Computed values

Within PBE0, rocksalt manganese(II) oxide (space group Fm3̄m) is found to have a volume of 10.9 Å³/atom. Experimentally, MnO (Fm-3m) has a volume of 10.98 Å³/atom (diffraction).